With DFT (PBEsol), we obtain for polar orthorhombic hafnia [Pca2₁] a Hill shear modulus of 118.8 GPa, an E_VRH of 304.2 GPa, an isotropic Poisson ratio (VRH) of 0.280, a v_L (polycrystal) of 6.029 km/s and an isotropic aggregate V_S of 3.332 km/s. In experiments on HfO2 (P21/c), the shear modulus is 109.2 GPa (powder, sonic resonance at room temperature). In experiments on HfO2 (monoclinic, P21/c), the Young's modulus is 240 GPa (298 K). In experiments on HfO2 (phase not stated), the Poisson's ratio is 0.25 (bulk value).
Calculations on SrPbTi₂O₆ [P4/mmm] (under biaxial strain of -1% in the (001) plane) with hybrid DFT (HSE06) yield a calculated E_gap of 3.16 eV. Measurements on Pb0.5Sr0.5TiO3 (alloy) find an optical gap of 3.55 eV (film).
With r2SCAN+D3(BJ), we obtain for Mg2Zn3O5 [Imm2] (remark: doubtful) a direction-averaged hole mass m_h (harmonic mean) of 0.894 m_e.
Calculations on GaAlB₂N₄ [Pmm2] with DFT (LDA) yield a direction-averaged hole mass m_h (harmonic mean) of 0.916 m_e.